rhombohedral CdGe<sub>7</sub>Te<sub>8</sub> in R3m, #160 by r2SCAN+rVV10 → bulk modulus K 38 GPa
SiAsS in Pnma by r2SCAN → bulk modulus K 35 GPa
cubic KCuSe<sub>4</sub> in P2<sub>1</sub>3, #198 by r2SCAN → bulk modulus K 12 GPa
tetragonal GaMoO<sub>4</sub> in I4<sub>1</sub>md, #109 by r2SCAN+U → bulk modulus K 221 GPa
tetragonal YPt<sub>3</sub>B in P4mm, #99 by r2SCAN → bulk modulus K 195 GPa; vs experiment: bulk modulus 185 GPa (synchrotron powder XRD in a diamond anvil cell with He)
NaLi2Y2Zr4N8 in P3m1 by PBEsol → bulk modulus K 142 GPa
rhombohedral NiZr(BO<sub>3</sub>)<sub>2</sub> in R-3, #148 by r2SCAN → bulk modulus K 172 GPa
Ca2AgBi in Fm-3m by r2SCAN+rVV10 → bulk modulus K 42 GPa
trigonal CaRe<sub>2</sub>O<sub>8</sub> in P-3, #147 by r2SCAN → bulk modulus K 21 GPa
rhombohedral perovskite HgTiO<sub>3</sub> in R3c, #161 by r2SCAN → bulk modulus K 154 GPa
cubic Mg<sub>3</sub>TeO<sub>6</sub> in Ia-3, #206 by r2SCAN → bulk modulus K 144 GPa
L11 CoPt by r2SCAN → bulk modulus K 235 GPa
cubic MgMo<sub>2</sub>O<sub>7</sub> in Pa-3, #205 by r2SCAN → bulk modulus K 30 GPa
orthorhombic ZrNb<sub>2</sub>Be<sub>2</sub>Ge<sub>2</sub> in Immm, #71 by PBEsol → bulk modulus K 167 GPa
tetragonal SiO<sub>2</sub> in I-42d, #122 by r2SCAN → bulk modulus K 201 GPa; vs experiment: SiO2 (amorphous, fused silica): bulk modulus 37 GPa (298 K, adiabatic)
monoclinic SbSF in P2<sub>1</sub>/c, #14 by r2SCAN+rVV10 → bulk modulus K 17 GPa
cubic Sc<sub>3</sub>TiN<sub>4</sub> in Pm-3m, #221 by r2SCAN → bulk modulus K 232 GPa
tetragonal Mg<sub>30</sub>CdZnO<sub>32</sub> in P4/mmm, #123 by r2SCAN → bulk modulus K 167 GPa
triclinic Sn<sub>4</sub>MoO<sub>11</sub> in P-1, #2 by r2SCAN → bulk modulus K 158 GPa
monoclinic MnCoP<sub>8</sub> in C2/c, #15 by PBEsol → bulk modulus K 150 GPa
tetragonal K<sub>3</sub>SrHf<sub>2</sub>W<sub>2</sub>O<sub>12</sub> in P-4m2, #115 by r2SCAN+rVV10 → bulk modulus K 196 GPa
monoclinic MgAu<sub>2</sub>O<sub>4</sub> in C2/c, #15 by r2SCAN → bulk modulus K 112 GPa
rhombohedral Ga<sub>2</sub>GeSi<sub>5</sub>As<sub>2</sub> in R-3m, #166 by PBEsol → bulk modulus K 80 GPa
hexagonal InTaSe<sub>2</sub> in P-6m2, #187 by r2SCAN → bulk modulus K 49 GPa
orthorhombic BaIr<sub>2</sub>B<sub>2</sub> in Fddd, #70 by r2SCAN → bulk modulus K 164 GPa
tetragonal Mn<sub>4</sub>FeGe<sub>3</sub>N<sub>8</sub> in P-4, #81 by r2SCAN → bulk modulus K 167 GPa
orthorhombic WMoS<sub>4</sub> in Pmmn, #59 by r2SCAN+rVV10 → bulk modulus K 56 GPa
tetragonal AgHgZn in I4mm, #107 by r2SCAN+rVV10 → bulk modulus K 89 GPa
ZrRuSe in F-43m by r2SCAN+rVV10 → bulk modulus K 159 GPa
cubic FrH in Pm-3m, #221 by r2SCAN → bulk modulus K 14 GPa
CaLaSe2 in P4/mmm by r2SCAN → bulk modulus K 63 GPa
cubic TiPdPb in F-43m, #216 by r2SCAN → bulk modulus K 119 GPa